Calculated properties

AuSn2 [Pnnm]
functional: DFT (PBEsol)
formation energy: -0.17 eV/atom
measured: AuSn2 (Pbca): formation enthalpy -42.61 kJ/mol (solution calorimetry)

orthorhombic LiInSSe [#24], -3% axial strain in the [100] direction
functional: DFT (r2SCAN)
average volume per atom: 24.3 A^3/atom